Calculated properties

CsCa2O6I (R3) by DFT-r2SCAN => G_H 30.06 GPa, modulus of elasticity (Hill average) 79.45 GPa, elastic modulus C11 122.4 GPa, elastic modulus C12 52.39 GPa, elastic modulus C13 49.45 GPa, elastic modulus C33 119.4 GPa
Ti2TaW2Mo4 (C2/m), (100) surface, 12.7 Å film by HSE12s (remark: doubtful: it includes the strain energy of another functional's geometry) => specific surface energy 3.33 J/m2
Ba2ZrTiO6 (Fm-3m, #225), point defect F_{i}×, 30-site supercell by DFT-HSE06 => calculated largest gap near E_F 3.041 eV, calculated HOMO-LUMO gap 3.041 eV, net magnetic moment of the simulation cell (spin only) 1 μB, maximum site-projected spin moment 0.590 μB; vs expt.: undoped Ba2ZrTiO6 (alloy, Pm-3m): band gap = 3.3 eV (diffuse reflectance)
Cd3STe2 (Imm2, #44), (100)-oriented surface, 11.1 Å slab by Stillinger-Weber (force field) => specific surface energy 0.65 J/m2
Hf6C3N2O (C2/m, #12), (100)-oriented surface, 13.7 Å slab by MS-B86bl => density of states within about 0.2 eV of the Fermi energy 0.224 states/eV per atom
Zr3NbC4 (Cmmm), B substituting for C (next to 2 Nb and 4 Zr), 6.25% B by DFT-r2SCAN => density of states within about 0.4 eV of the Fermi energy 0.214 states/eV per atom
Ga5NP3As (R3m, #160) by DFT-r2SCAN => a 3.769 angstrom, length of lattice vector c 46.11 angstrom, mass density 4.658 g cm⁻³, mean distance to the closest neighbouring atom 2.246 angstrom, closest atom–atom distance 1.947 angstrom
CrPd4 (I4/m, #87), (001)-oriented surface, 3.9 Å slab by HSEsol (remark: not the ground state; doubtful: it includes the strain energy of another functional's geometry) => specific surface energy 1.71 J/m2
Ti3VRu8Ni4 (I4/mmm, #139) by optB86b-vdW (remark: doubtful: it includes the strain energy of another functional's geometry) => energy of mixing ΔE_mix (reference states: VRu2Ni and TiRu2Ni, both in space group P4/mmm) -1.730 meV/atom
NiWO4 (P2/c), As substituting for W, 12.5% As by r2SCAN+rVV10 (remark: not the ground state) => net magnetic moment of the simulation cell (spin only) 17 μB, maximum site-projected spin moment 1.742 μB
Mn4RhCo3 (I4/mmm, #139) by DFT-r2SCAN => volume 12.1 Å³ per atom
SrPdIn (Pnma, #62), (001)-oriented surface, 16.9 Å slab by vdW-DF-cx => work function 1.86 eV
2H-CuAlO2, point defect Ta_{Cu}, with 12.5% tantalum by DFT-r2SCAN => net magnetic moment of the simulation cell (spin only) 2 μB
Sr2Sc2O5 (C2/m), neutral O vacancy (4-fold site), 36-atom cell, from the pure elements by AM05 (remark: doubtful: it includes the strain energy of another functional's geometry) => defect formation enthalpy ΔH_f 6.29 eV
Zr3Ti3SiAs2 (P-62m, #189), (10-10)-oriented surface, 12.0 Å slab by DFT-r2SCAN => mean distance to the closest neighbouring atom 2.642 angstrom, film thickness measured between the outermost atomic centers 10.58 angstrom, closest atom–atom distance 2.520 angstrom
chalcopyrite CdSnSb2 by GAM => bulk modulus B_0 30 GPa